DFT results

monoclinic InYbI₄ in P2/m | r²SCAN+rVV10 | size of the spin moment per ytterbium atom with spin-orbit interaction included 0.26 μ_B
La5Ga2 in Ibam | r²SCAN | bulk resistivity times mean free path along the axis where the product is largest 32.8 ×10⁻¹⁶ Ω m²
Ba2Ti2Fe2As4O in I4/mmm | r²SCAN | titanium site moment 0.38 μ_B
orthorhombic Pd₂ScSb in Pmmn | r²SCAN | average interband contribution to Im(ε) in the 800–2500 nm range 27
tetragonal MgRb₃H₅ in I4/mcm | r²SCAN | EFG Vzz (Mg) -0.66 ×10²¹ V/m² | quadrupole asymmetry parameter for magnesium 0.00 | Mg quadrupolar coupling constant CQ (absolute value) 3.16 MHz | position of the highest-frequency peak in the magnesium NQR spectrum 0.947 MHz
Sr2LuFeO6 in Fm-3m | r²SCAN+U | splitting between the top valence band and the next same-spin band 0.00 eV
orthorhombic Co₅YP₂ in Immm | r²SCAN | NN Co–P separation 2.13 Å | NN Y–P separation 2.86 Å
orthorhombic HfTiO₄ (hafnium titanate) in Cmmm | r²SCAN | band gap pressure coefficient 12.8 meV/GPa | calculated dE_g/d ln V -2.92 eV | calculated hydrostatic deformation potential of the lowest direct gap (dE/d ln V) -3.15 eV | K 229 GPa; vs experiment: HfTiO4 (columbite-type (alpha-PbO2), disordered cations, Pbcn): bulk modulus = 147 GPa (ceramic, 300 K, high-pressure x-ray diffraction)
orthorhombic SnNa₂HBr₅ in Cmc2₁ | r²SCAN+rVV10 | number of 5s electrons per tin atom in filled states 2.0 | Sn 5s-band center vs. VBM (occupied states) -4.97 eV | number of 5p electrons per tin atom in filled states 1.5 | number of 1s electrons per hydrogen atom in filled states 0.6 | H 1s-band center vs. VBM (occupied states) -6.20 eV | number of 4p electrons per bromine atom in filled states 5.5
monoclinic Cu₅Cr₂O₁₈P₄ in C2/m | r²SCAN+U | energy above the ground-state hull 0.0 meV/atom | D_calc 4.37 g cm⁻³
orthorhombic NiSb₂ (nickel diantimonide) in Pnnm | r²SCAN | mean Bader charge on nickel atoms -0.30 e | mean Bader charge on antimony atoms 0.15 e
VCrMnRu in F-43m | r²SCAN | number of 3d electrons per vanadium atom in filled states 3.9 | mean energy of the filled vanadium 3d states measured from the Fermi level -2.24 eV | number of 3d electrons per chromium atom in filled states 5.0 | mean energy of the filled chromium 3d states measured from the Fermi level -2.56 eV | number of 3d electrons per manganese atom in filled states 5.5 | mean energy of the filled manganese 3d states measured from the Fermi level -3.12 eV